First-principles data

hexagonal PtAu5 intermetallic [P-62m] (-1% strain applied along the [1-100] axis) was studied in r2SCAN, where its volume equals 17.1 Å³ per atom. carbon dioxide phase III (at 4 GPa) was studied in PBEsol+D3, where its volume equals 11.0 Å³ per atom. As measured, CO2 (Pa-3) at ambient pressure has a volume of 14.82 Å³/atom (150 K, diffraction).